First-principles data

[HSE03] Li2LuAlO4 [#121]: calculated minimum direct energy gap = 6.408 eV
[DFT (r2SCAN)] B2NAs [P-4m2], +1.6% uniaxial strain along [001] (remark: without LO-TO splitting): top zone-centre optical mode = 856 1/cm
[hybrid DFT (HSE06)] ordered IrIn0.5Ga0.5 [#123]: calculated band gap Eg = 0.00 eV
[DFT (PBEsol)] CsGaCl3 [#2]: K0 = 8 GPa
[PET-OMAD-S+D3(BJ) (machine-learned potential)] InGaSb2 [P-4m2], 4 + 4 superlattice: average volume per atom = 30.3 Å³ per atom
[LDA (VWN)] Mg3Rh3Ge [#166]: density of states within about 0.2 eV of the Fermi energy = 0.186 states/eV per atom
[hybrid DFT (HSE06)] Sr4CoCuAg2N2 [#139]: average volume per atom = 22.0 Å³ per atom
[DFT (r2SCAN)] ordered In0.5Ga0.5BN2 [#38]: lowest zone-center optical phonon frequency (negative if imaginary) = 123.0 1/cm
[DFT (r2SCAN)] BaMn2Sb2 [#69] (remark: doubtful: it relaxed to a cell whose proportions differ from the given one's by over 8%): density of states within about 0.4 eV of the Fermi energy = 0.562 states/eV per atom, near-EF spin polarization = -42.00 %, largest on-site spin moment = 4.266 μB [experiment: BaMn2Sb2 (I4/mmm): ordered moment 3.83 μB (for Mn, at 6 K, by neutron diffraction, on a single crystal)]
[DFT (PBEsol)] TiRh2Ni [#123]: enthalpy of formation = -0.60 eV atom⁻¹
[hybrid DFT (HSE06)] ordered NaHf0.5Zr1.5N3 [#8] (remark: doubtful: it includes the strain energy of another functional's geometry): ΔH_mix relative to NaHf2N3 (P-3m1) and NaZr2N3 (P-3m1) = 0.226 meV atom⁻¹
[DFT (PBEsol)] Rb2AuBr [#160] (remark: without LO-TO splitting): top zone-centre optical mode = 95 1/cm
[SCAN+rVV10] ZrNbAlGa3 [R3m]: enthalpy of formation = -0.48 eV atom⁻¹
[sX-LDA] ordered Mg0.75Zn0.25O [#25]: calculated band gap Eg = 3.64 eV
[DFT (r2SCAN)] AgCu [Pm-3m]: average volume per atom = 14.4 Å³ per atom
[optB88-vdW] TiCu2 [#191]: average volume per atom = 13.3 Å³ per atom